Computed values

Q: What does DFT (PBEsol) give for Eu₄MgSe₂Te₃ (R3m, no. 160)?
A: The density ρ is 6.750 g/cm^3, the mean NN distance is 3.022 Å, the lattice parameter a is 4.330 Å, the unit-cell edge length c is 53.31 Å and the average Eu-site bond length (6 nearest neighbors) is 3.107 Å.

Task: estimate the r2SCAN meta-GGA result for Hf₃Al₂B₄ (R32, no. 155).
Answer: density ρ 9.414 g/cm^3, mean NN distance 2.106 Å, lattice parameter a 5.990 Å, unit-cell edge length c 10.78 Å, avg. distance from B to its 3 NNs 1.949 Å and avg. distance from Al to its 3 NNs 2.114 Å

Task: estimate the HSE06 hybrid DFT result for Mg₂SiGeO₆ (C2/m, no. 12).
Answer: density ρ 4.749 g/cm^3, mean NN distance 1.866 Å, lattice parameter a 9.213 Å, lattice parameter b 2.743 Å, unit-cell edge length c 6.791 Å and angle β between the conventional lattice vectors a and c 91.51 °

Task: estimate the r2SCAN meta-GGA result for Al4NAs2P (P3m1).
Answer: density ρ 3.325 g/cm^3, mean NN distance 2.217 Å, lattice parameter a 3.766 Å, unit-cell edge length c 12.31 Å and mean radius of the first coordination shell around the aluminum site 2.298 Å

Task: estimate the r2SCAN meta-GGA result for In₂Al (P4/mmm, no. 123).
Answer: density ρ 5.952 g/cm^3, mean NN distance 3.023 Å, lattice parameter a 3.161 Å, unit-cell edge length c 7.164 Å and average In-site bond length (9 nearest neighbors) 3.096 Å

Q: What does r2SCAN meta-GGA give for Hf₂SnN (R3m, no. 160)?
A: The density ρ is 12.23 g/cm^3, the mean NN distance is 2.446 Å, the lattice parameter a is 3.242 Å, the unit-cell edge length c is 21.90 Å and the average Hf-site bond length (3 nearest neighbors) is 2.258 Å.

Task: estimate the r2SCAN meta-GGA result for Sc₂AlGa (P4/mmm, no. 123).
Answer: density ρ 4.098 g/cm^3, mean NN distance 2.907 Å, lattice parameter a 4.752 Å, unit-cell edge length c 3.348 Å and average Al-site bond length (8 nearest neighbors) 2.907 Å

Task: estimate the HSE06 hybrid DFT result for SrBaZnN2 (I4mm).
Answer: density ρ 5.058 g/cm^3, mean NN distance 2.132 Å, lattice parameter a 4.019 Å, unit-cell edge length c 12.94 Å and average Ba-site bond length (5 nearest neighbors) 2.801 Å

Q: What does HSE06 hybrid DFT give for K₂SrSiO₄ (I4̄2m, no. 121)?
A: The density ρ is 3.147 g/cm^3, the mean NN distance is 1.996 Å, the lattice parameter a is 6.598 Å, the unit-cell edge length c is 6.253 Å and the average K-site bond length (4 nearest neighbors) is 2.607 Å.

Task: estimate the DFT (PBEsol) result for TaMnRh₂ (P4/mmm, no. 123).
Answer: density ρ 13.20 g/cm^3, mean NN distance 2.683 Å, lattice parameter a 3.862 Å, unit-cell edge length c 3.726 Å and average Mn-site bond length (12 nearest neighbors) 2.699 Å

Task: estimate the r2SCAN meta-GGA result for Ga₃Bi₃TeSe₅ (Cm, no. 8).
Answer: density ρ 6.889 g/cm^3, mean NN distance 2.858 Å, lattice parameter a 7.377 Å, lattice parameter b 12.78 Å, unit-cell edge length c 7.388 Å and angle β between the conventional lattice vectors a and c 109.9 °

Task: estimate the r2SCAN meta-GGA result for CsSr2O6I (R-3).
Answer: density ρ 4.935 g/cm^3, mean NN distance 2.113 Å, lattice parameter a 6.449 Å, unit-cell edge length c 14.89 Å and average Cs-site bond length (6 nearest neighbors) 3.025 Å

Q: What does r2SCAN meta-GGA give for BaAgSi3 (I4mm)?
A: The density ρ is 5.213 g/cm^3, the mean NN distance is 2.732 Å, the lattice parameter a is 4.491 Å, the unit-cell edge length c is 10.41 Å and the average Ag-site bond length (5 nearest neighbors) is 2.604 Å.

Q: What does r²SCAN+D3(BJ) give for Mg₂Nb₂IBr₇ (Cm, no. 8)?
A: The density ρ is 4.772 g/cm^3, the mean NN distance is 2.628 Å, the lattice parameter a is 13.02 Å, the lattice parameter b is 7.252 Å, the unit-cell edge length c is 9.259 Å and the angle β between the conventional lattice vectors a and c is 132.9 °.

Task: estimate the r2SCAN meta-GGA result for NbPd (P4/mmm, no. 123).
Answer: density ρ 10.28 g/cm^3, mean NN distance 2.795 Å, lattice parameter a 2.795 Å, unit-cell edge length c 4.121 Å and average Pd-site bond length (12 nearest neighbors) 2.835 Å

Q: What does r2SCAN meta-GGA give for RuSn₂ (I4/mcm, no. 140)?
A: The density ρ is 9.574 g/cm^3, the mean NN distance is 2.789 Å, the lattice parameter a is 6.380 Å, the unit-cell edge length c is 5.770 Å and the average Ru-site bond length (10 nearest neighbors) is 2.808 Å.
As measured, it has a = 6.389, c = 5.693 Å (diffraction).